Calculated properties

HSEsol predicts that the Ti-Os-Sn compound TiOs2Sn (No. 225) (remark: without LO-TO splitting) has a maximum zone-center phonon frequency (no LO-TO splitting) of 245 cm^-1. PBEsol+D3(BJ)+U predicts that SrZnO2 (strontium zinc oxide) (No. 166) (remark: without LO-TO splitting) has a maximum zone-center phonon frequency (no LO-TO splitting) of 767 cm^-1. PET-OMat-S (machine-learned potential) predicts that the Ca-Ag-Zn compound CaAgZn2 (No. 166) (remark: without LO-TO splitting) has a maximum zone-center phonon frequency (no LO-TO splitting) of 182 cm^-1. r2SCAN gives Na2AcScSe4 (sodium actinium scandium selenide) (No. 10) (remark: without LO-TO splitting) a maximum zone-center phonon frequency (no LO-TO splitting) of 233 cm^-1. PBEsol gives SrHgSi (strontium mercury silicide) (No. 194) (remark: without LO-TO splitting) a maximum zone-center phonon frequency (no LO-TO splitting) of 267 cm^-1. PBEsol predicts that fluorite-type Sn2Pt ((111) in-plane biaxial strain of -1%) (remark: without LO-TO splitting) has a maximum zone-center phonon frequency (no LO-TO splitting) of 147 cm^-1. SevenNet-l3i5 (machine-learned potential) predicts that ZrNiCuSi2 (zirconium nickel copper silicide) (No. 119) (+2.4% [100] uniaxial strain) (remark: without LO-TO splitting) has a maximum zone-center phonon frequency (no LO-TO splitting) of 495 cm^-1. PBEsol gives CuGeF6 (No. 2) ((001) in-plane biaxial strain of -0.5%) (remark: without LO-TO splitting) a maximum zone-center phonon frequency (no LO-TO splitting) of 638 cm^-1. PBEsol gives Ba3Ti2S7 (barium titanium sulfide) (No. 139) (under 1 GPa pressure) (remark: without LO-TO splitting) a maximum zone-center phonon frequency (no LO-TO splitting) of 340 cm^-1. PBEsol predicts that ScPS (No. 129) (remark: without LO-TO splitting) has a maximum zone-center phonon frequency (no LO-TO splitting) of 328 cm^-1. SevenNet-l3i5 (machine-learned potential) gives Pb3CrSeTe3 (No. 160) (remark: without LO-TO splitting) a maximum zone-center phonon frequency (no LO-TO splitting) of 156 cm^-1. PBEsol gives Sr2FeAgO6 (strontium iron silver oxide) (No. 148) (remark: without LO-TO splitting) a maximum zone-center phonon frequency (no LO-TO splitting) of 602 cm^-1. PET-OMAD-S (machine-learned potential) gives MgPb2S2Se (No. 164) (remark: without LO-TO splitting) a maximum zone-center phonon frequency (no LO-TO splitting) of 242 cm^-1. r2SCAN predicts that HgAuBi2As2 (mercury gold bismuth arsenide) (No. 6) (remark: doubtful: this method may have relaxed the cell to another structure than the given one; without LO-TO splitting) has a maximum zone-center phonon frequency (no LO-TO splitting) of 163 cm^-1. PBEsol gives the Ca-La-Au-Ga compound CaLaAuGa (No. 216) (remark: without LO-TO splitting) a maximum zone-center phonon frequency (no LO-TO splitting) of 173 cm^-1. r2SCAN gives ZnPbAsSb (Cc) (on the lattice of ZnSnAsSb) (remark: without LO-TO splitting) a maximum zone-center phonon frequency (no LO-TO splitting) of 252 cm^-1. As measured, unstrained Si (4-layer polytype, P63/mmc) has a highest zone-centre phonon of 516 cm⁻¹ (powder, Raman at room temperature). HSE12 gives lonsdaleite silicon (+1% [0001] uniaxial strain) (remark: without LO-TO splitting) a maximum zone-center phonon frequency (no LO-TO splitting) of 529 cm^-1. In experiments on unstrained NiMoO4 (P2/c), the highest zone-centre phonon is 852 cm⁻¹ (polycrystal, 295 K, Raman spectroscopy). HSE06 predicts that wolframite-type NiMoO4 (P2/c) (+2% biaxial strain in the (010) plane, other dimensions held) (remark: not the ground state; without LO-TO splitting) has a maximum zone-center phonon frequency (no LO-TO splitting) of 874 cm^-1. PET-MAD-S 1.6 (machine-learned potential) gives the Pt-Ag-Au compound Pt2AgAu (No. 10) (+2% biaxial strain parallel to (001), zero out-of-plane strain) (remark: without LO-TO splitting) a maximum zone-center phonon frequency (no LO-TO splitting) of 175 cm^-1. PBEsol gives ordered Mo1.5W0.5N (No. 25) (+2% [001] uniaxial strain) (remark: without LO-TO splitting) a maximum zone-center phonon frequency (no LO-TO splitting) of 572 cm^-1. When YVO4 (I41/a) is measured, the highest zone-centre phonon is 829 cm⁻¹ (Raman). PBEsol gives scheelite-type yttrium orthovanadate (remark: without LO-TO splitting) a maximum zone-center phonon frequency (no LO-TO splitting) of 832 cm^-1. r2SCAN gives NaMnSe2 (sodium manganese selenide) (No. 119) (remark: without LO-TO splitting) a maximum zone-center phonon frequency (no LO-TO splitting) of 268 cm^-1. PBEsol predicts that InAgTe2O8 (No. 12) (remark: without LO-TO splitting) has a maximum zone-center phonon frequency (no LO-TO splitting) of 791 cm^-1. HSE06 gives Cd3MgSeTe3 (No. 156) (+0.75% [11-20] uniaxial strain) (remark: without LO-TO splitting) a maximum zone-center phonon frequency (no LO-TO splitting) of 263 cm^-1.